Within DFT (r2SCAN), orthorhombic MgGeN₂ is found to have a ρ of 4.41 g/cc, a formation energy with respect to competing phases of -257 meV/atom and a cohesive energy per atom of 4.51 eV/atom. In experiments on it, the density is 4.41 g/cm³ (X-ray density, X-ray powder diffraction).
CuZr4Te8 (F-43m) was studied in DFT (r2SCAN), where its magnetization M equals 0.00 Bohr magnetons per atom.
Ni in an interstitial position in monoclinic SbAs₃Te₆ (P2₁/m, #11) was studied in the study of a defect (r²SCAN+rVV10, against HSE06's band edges), where its defect formation energy for a midgap Fermi level, minimized over the allowed atomic chemical potentials equals 0.96 eV and its ΔE_f of the interstitial (E_F at mid-gap, μ of the pure element) equals 0.10 eV.
RbLaW2O8 (C2/m) was studied in hybrid DFT (HSE06), where its cell volume per atom equals 14.7 A^3/atom. When RbLaW2O8 (C2/m) is measured, the volume is 14.68 Å³/atom (diffraction).